mBJ run on WNiSrBaO6 (No. 216) finished: net moment = 0.2 μB/atom
PBEsol run on Ga2ScYO6 (No. 164) finished: energy of formation = -2.8 eV/atom
PBE run on Al2LuLaO6 (No. 44), -0.5% isotropic strain within the (100) plane finished: mean electron mass = 0.77 m_e
SevenNet-l3i5+D3(BJ) (machine-learned potential) run on half-Heusler PdScSb (No. 216) finished: volume = 21 Å³/atom
SevenNet-0 (machine-learned potential) run on NaInSe (No. 123) finished: bulk modulus = 10 GPa
r2SCAN run on ordered Hf0.5Ti0.5WO4 (No. 47) finished: lattice constant a = 2.959 Å, lattice constant b = 6.705 Å, lattice constant c = 6.914 Å, density = 8.739 g/cm³, mean distance to the nearest neighbour = 2.003 Å, shortest distance from O to its first shell of neighbours = 1.971 Å
Stillinger-Weber (force field) run on ordered Cd0.25Hg0.75S0.5Se0.5 (No. 156) finished: shear modulus (Hill average) = 24.54 GPa, Young's modulus (Hill average) = 64.57 GPa, elastic constant C11 = 92.93 GPa, elastic constant C12 = 42.43 GPa, elastic constant C13 = 39.23 GPa, elastic constant C33 = 98.28 GPa
SevenNet-0 (machine-learned potential) run on AgK2F3 (No. 164) finished: volume = 19 Å³/atom
PET-MAD-S 1.6 (machine-learned potential) run on zinc germanium nitride (ZnGeN2) (No. 160) finished: lowest optical phonon at the zone centre (negative if imaginary) = 133.6 cm⁻¹
PBE run on W2S3Se, sheet (remark: doubtful) finished: electron affinity = 3.3 eV
PBEsol run on ordered Si0.75Ge0.25O2 (No. 5) finished: hole mass (harmonic mean over directions) = 2.383 m_e
PBE run on CsKNO8I (I-4m2), +1.2% uniaxial strain along [110] finished: calculated band gap = 0.0 eV
LDA run on Sb2Te3 (R-3m), -4.5% biaxial strain in the (0001) plane (remark: without LO-TO splitting) finished: top optical phonon = 182 cm-1; vs lab value: unstrained Sb2Te3 (rhombohedral, R-3m): highest zone-centre phonon = 165 cm⁻¹ (Raman spectroscopy)
rSCAN run on Be2KBO3F2 (No. 155), starting from the C2 structure (remark: doubtful: it includes the strain energy of another functional's geometry) finished: energy relative to the R32 structure = -0.010 meV/atom
AM05 run on Ga2InAsSb2 (P3m1) (remark: doubtful: it includes the strain energy of another functional's geometry) finished: energy of formation = -0.1 eV/atom
PET-OMAD-S (machine-learned potential) run on Al6GaBP8 (No. 111) (remark: without LO-TO splitting) finished: top optical phonon = 595 cm-1
GFN1-xTB (tight binding) run on NbW2MoSe8 (Pmm2), +3% uniaxial strain along [001] finished: calculated band gap = 0.0 eV
PET-OMat-S (machine-learned potential) run on AlScP2 (No. 156) finished: lowest optical phonon at the zone centre (negative if imaginary) = 68.73 cm⁻¹
PBEsol run on AuLi2Ge (No. 216), P = 1.5 GPa finished: calculated band gap = 0.0 eV
PBE run on Ga6CuIr (No. 187) (remark: doubtful: it includes the strain energy of another functional's geometry) finished: energy of formation = 0.0 eV/atom
optB88-vdW run on MoSSe (No. 156) finished: energy of formation = -0.6 eV/atom
MACE-MPA-0 (machine-learned potential) run on ordered InGa0.5Al0.5O3 (No. 187), -2.25% isotropic strain within the (0001) plane finished: energy relative to the unstrained cell = 11.64 meV/atom, mean in-plane stress, positive in tension = -7.449 GPa
PBEsol run on PtAsF, two-dimensional structure, +3% in-plane uniaxial strain perpendicular to the shortest lattice vector, other dimensions fixed finished: lowest optical phonon at the zone centre (negative if imaginary) = 173.0 cm⁻¹
PBE run on Mo2GeC (No. 115) finished: density = 7.121 g/cm³, mean distance to the nearest neighbour = 2.134 Å, lattice constant a = 3.083 Å, lattice constant c = 6.786 Å, mean distance from the Mo site to its 2 nearest neighbours = 1.950 Å